Calculated properties

| formula | symmetry | case | method | remark | result | observed |
|---|---|---|---|---|---|---|
| AlGaN2 | R3m | - | DFT-PBEsol | - | lowest optical phonon at the zone centre (negative if imaginary) 112.9 cm⁻¹ | - |
| orthorhombic MgVO3 | Cmcm | -1% [001] uniaxial strain | HISS | - | computed band gap 5.49 eV | - |
| tetragonal Mg4AuSn | I422 | - | DFT-HSE06 | - | density of states within about 0.2 eV of the Fermi level 0.297 states/eV per atom | - |
| cubic GaN | - | - | DFT-r2SCAN | - | volume 11.4 Å³ per atom | GaN (P63mc): volume = 11.52 Å³/atom (diffraction) |
| hexagonal CaLa | P-6m2 | - | DFT-PBEsol | - | formation energy 0.08 eV per atom | - |
| Ni2Ga2Sn | P-3m1 | -4.5% biaxial strain in the (0001) plane, other dimensions held | DFT-HSE06 | - | computed band gap 0.00 eV | - |
| tetragonal RuPt3Cu2Al6 | I4mm | - | DFT-PBEsol | doubtful: the cell and its end members may not have kept one structure | energy of mixing from Ru2CuAl3 and Pt2CuAl3 in the P4/mmm structure -13.34 meV/atom | - |
| tetragonal YAuInAl4 | P4/mmm | - | DFT-PBEsol | - | elastic constant C33 142.3 GPa; elastic constant C44 18.71 GPa; Poisson's ratio (Hill average) 0.322; longitudinal speed of sound in a polycrystal 4.553 km/s; transverse speed of sound in a polycrystal 2.331 km/s; elastic Debye temperature 288.5 K | - |
| In3GaS4 | R3m | - | rVV10 | - | volume 26.0 Å³ per atom | - |
| rhombohedral BSe | R-3m | -1% (0001) biaxial strain | r2SCAN+rVV10 | - | computed band gap 2.14 eV | - |
| tetragonal BeHg4Se5 | I-4 | - | MS1 | - | formation energy -0.33 eV per atom | - |
| HfZr2SiO8 | P-42m | on the lattice of HfZr2TiO8 | DFT-r2SCAN | - | mean distance to the nearest neighbour 1.911 Å; mean distance from the Si site to its 4 nearest neighbours 1.679 Å | - |